How well do first-principles methods describe O3-LiCrO2?

### Bulk modulus
| source | value | notes |
|---|---|---|
| r²SCAN+U+rVV10 | 142 GPa | calculated |
| HSE06 | 141 GPa | calculated |
| r2SCAN | 138 GPa | calculated |
| PBE | 124 GPa | calculated |
| r²SCAN+U | 138 GPa | calculated |
| r²SCAN+rVV10 | 142 GPa | calculated |
| experiment | 161 GPa | powder, 300 K, synchrotron X-ray diffraction in a diamond anvil cell with neon |

### Highest zone-center phonon (calculated without LO-TO splitting)
| source | value | notes |
|---|---|---|
| r²SCAN+U | 597 cm⁻¹ | calculated |
| experiment | 589 cm⁻¹ | powder, Raman scattering at ambient conditions |

### Volume
| source | value | notes |
|---|---|---|
| vdW-DF-cx | 8.798 Å³/atom | calculated |
| r2SCAN | 8.67 Å³/atom | calculated |
| r²SCAN+U | 8.73 Å³/atom | calculated |
| PET-OMat-S (machine-learned potential) | 9.189 Å³/atom | calculated |
| r²SCAN+U+rVV10 | 8.63 Å³/atom | calculated |
| r²SCANh | 8.64 Å³/atom | calculated |
| SOGGA11 | 8.552 Å³/atom | calculated |
| PBEsol | 8.675 Å³/atom | calculated |
| HSE06 | 8.68 Å³/atom | calculated |
| PBE | 8.81 Å³/atom | calculated |
| r²SCAN+rVV10 | 8.58 Å³/atom | calculated |
| experiment | 8.76 Å³/atom | diffraction |